tetragonal Na2KSbI6 [P4/m, No. 83]
functional: PET-MAD-S 1.6 (machine-learned potential)
remark: without LO-TO splitting
top optical phonon: 242 cm-1

body-centered tetragonal ZnO
functional: RPBE
remark: without LO-TO splitting
top optical phonon: 554 cm-1
experimental value: ZnO (P63mc): highest zone-centre phonon 551.7 cm⁻¹ (single crystal, 10 K, inelastic neutron scattering)

tetragonal NbP [I4_1md, No. 109]
functional: MACE-MPA-0 (machine-learned potential)
remark: without LO-TO splitting
top optical phonon: 280 cm-1
experimental value: highest zone-centre phonon 391 cm⁻¹ (single crystal, Raman at room temperature)

monoclinic PtCuFe2B4 [Pm, No. 6]
functional: MACE-MPA-0 (machine-learned potential)
remark: without LO-TO splitting
top optical phonon: 680 cm-1

hexagonal AlGaIn2O6 [P-6m2, No. 187]
functional: DFT (PBE)
remark: without LO-TO splitting
top optical phonon: 695 cm-1

cubic BaB6 [Pm-3m, No. 221], -1.5% biaxial strain in the (111) plane
functional: PET-OMat-S (machine-learned potential)
remark: without LO-TO splitting
top optical phonon: 1115 cm-1

MgB2H8, two-dimensional (2D) nanosheet
functional: PET-OMat-S (machine-learned potential)
remark: without LO-TO splitting
top optical phonon: 2581 cm-1

3R-ScCuO2
functional: PET-OMat-S (machine-learned potential)
remark: without LO-TO splitting
top optical phonon: 670 cm-1